Computed values

* TiO2 [P3_121], under uniaxial strain of +1% in the [0001] direction: WC (remark: doubtful) hole conductivity effective mass (directional harmonic mean) 1.637 mₑ; vs experimental value: unstrained TiO2 (anatase, I41/amd): hole mass = 0.8 m_e (298 K)
* kalsilite (KAlSiO4) [P6_3]: GGA-PBE hole conductivity effective mass (directional harmonic mean) 2.027 mₑ
* KCO2 [C2/m]: r2SCAN meta-GGA (remark: doubtful) hole conductivity effective mass (directional harmonic mean) 4.288 mₑ
* SiSn [F-43m]: WC hole conductivity effective mass (directional harmonic mean) 0.084 mₑ
* ordered Ba0.5Sr0.5TiO3 [Fm-3m], (001) biaxial strain, ε = +1.2%: GGA-PBE (remark: doubtful) hole conductivity effective mass (directional harmonic mean) 1.177 mₑ
* Al4TeSe2S [P3m1], on the lattice of Ga4TeSe2S: r2SCAN meta-GGA hole conductivity effective mass (directional harmonic mean) 0.349 mₑ
* WSe3 [P4/ncc], (001) biaxial strain, ε = -0.5%: r2SCAN+rVV10 hole conductivity effective mass (directional harmonic mean) 1.381 mₑ
* Sr2ScNbO6 [Amm2], (010) biaxial strain, ε = -1.5%: WC (remark: doubtful) hole conductivity effective mass (directional harmonic mean) 1.422 mₑ
* Sr3Zr2SnO9 [P4/mmm], under 4 GPa: revPBE hole conductivity effective mass (directional harmonic mean) 1.317 mₑ
* ScGaAlN3 [I4mm], +3% uniaxial strain along [110]: GGA-PBE hole conductivity effective mass (directional harmonic mean) 0.335 mₑ, elastic strain energy 6.192 meV/atom, axial stress under uniaxial loading (tensile positive) 6.403 GPa
* tetragonal PbTiO3 [P4mm]: GGA-PBE (remark: doubtful: it relaxed to a cell whose proportions differ from the given one's by over 8%) hole conductivity effective mass (directional harmonic mean) 0.561 mₑ
* LiCuO [Cmme]: GGA-PBE hole conductivity effective mass (directional harmonic mean) 0.858 mₑ
* Sr2SnS4 [Ama2], (010) biaxial strain, ε = -1.2%: GGA-PBEsol (remark: doubtful) hole conductivity effective mass (directional harmonic mean) 0.741 mₑ
* Zn2SnO4 [Pbam], -0.5% biaxial strain in the (001) plane: GGA-PBE (remark: doubtful) hole conductivity effective mass (directional harmonic mean) 2.554 mₑ
* LaScAlBiO6 [Pm]: optB86b-vdW hole conductivity effective mass (directional harmonic mean) 2.461 mₑ
* ordered AlTe0.5Se0.5 [R3m]: PBE+D3(BJ) hole conductivity effective mass (directional harmonic mean) 0.342 mₑ, G_VRH 17.77 GPa, Young's modulus (Voigt–Reuss–Hill average) 44.01 GPa, second-order elastic constant C11 81.38 GPa, second-order elastic constant C12 20.82 GPa
* Hf3SiO8 [I-42m]: GGA-PBEsol hole conductivity effective mass (directional harmonic mean) 2.056 mₑ
* MoSeTe, sheet: DFT-LDA hole conductivity effective mass (directional harmonic mean) 0.819 mₑ
* GeP, sheet, -2.4% biaxial strain in its plane: GGA-PBEsol (remark: doubtful) hole conductivity effective mass (directional harmonic mean) 0.320 mₑ
* Ga3AlP4 [Amm2]: PBE+D3 (remark: doubtful: the cell isn't fully relaxed) hole conductivity effective mass (directional harmonic mean) 0.231 mₑ
* spinel MgGa2O4 [Fd-3m]: mBJ (remark: doubtful) hole conductivity effective mass (directional harmonic mean) 1.771 mₑ
* Cs2RbTaO8 [I-42m], ε_biax = +3% in the (001) plane, all other strains zero: DFT-LDA (remark: doubtful) hole conductivity effective mass (directional harmonic mean) 5.594 mₑ, elastic strain energy 9.105 meV/atom
* YNbO4 [Cmmm]: GGA-PBE hole conductivity effective mass (directional harmonic mean) 2.360 mₑ
* CuZn2AlSe4 [I-42m]: GGA-PBE hole conductivity effective mass (directional harmonic mean) 0.297 mₑ
* ordered AlP0.2As0.8 [R3m]: RPBE hole conductivity effective mass (directional harmonic mean) 0.288 mₑ
* mullite-type Bi2Al4O9, (001) biaxial strain, ε = -1.5%: GGA-PBEsol hole conductivity effective mass (directional harmonic mean) 1.895 mₑ, elastic strain energy 4.415 meV/atom, mean in-plane stress (negative in compression) -3.711 GPa
* orthorhombic SiSe2 [Ibam], (100) biaxial strain, ε = +3%: DFT-LDA (remark: doubtful: it relaxed to a cell whose proportions differ from the given one's by over 8%) hole conductivity effective mass (directional harmonic mean) 1.012 mₑ, elastic strain energy 10.09 meV/atom, mean in-plane stress (negative in compression) 2.026 GPa
* TiSiO4 [F-43m], in the unit cell of SnSiO4: DFT-LDA (remark: doubtful) hole conductivity effective mass (directional harmonic mean) 1.596 mₑ
* Sn2S3Se [P3m1]: rev-vdW-DF2 hole conductivity effective mass (directional harmonic mean) 0.544 mₑ
* wurtzite ZnS [P6_3mc]: GGA-PBEsol hole conductivity effective mass (directional harmonic mean) 0.439 mₑ; vs experimental value: hole mass = 0.49 m_e (in the basal plane, top)
* ordered AlAs0.875Sb0.125 [Pm], under uniaxial strain of -1.2% in the [010] direction: GGA-PBEsol hole conductivity effective mass (directional harmonic mean) 0.287 mₑ, elastic strain energy 1.084 meV/atom, axial stress under uniaxial loading (tensile positive) -1.220 GPa
* cubic CsGeI3 [Pm-3m]: AM05 hole conductivity effective mass (directional harmonic mean) 0.039 mₑ